Computed values

Crystal  Symmetry  Theory  Average volume per atom [A^3/atom]  experiment
MnRhIr2Si2  Pm  r2SCAN meta-GGA  13.8  -
Tl2AgGaF6  R3  r2SCAN meta-GGA  16.6  -
Ta7Fe3B8  P6/mmm  DFT (PBE)  10.9  volume = 10.86 Å³/atom (295 K, diffraction)
NbN  P63/mcm  DFT (PBE)  11.7  NbN (Fm-3m): volume = 10.57 Å³/atom (diffraction)
LiYb2Cl6  P-31m  r2SCAN meta-GGA  25.5  -
CaPdIn  Pnma  r2SCAN+rVV10  22.3  -
MnHf3N4  Pm-3m  r2SCAN meta-GGA  11.4  -
SmRuSi  P4/nmm  DFT (PBE)  20.1  volume = 19.50 Å³/atom (diffraction)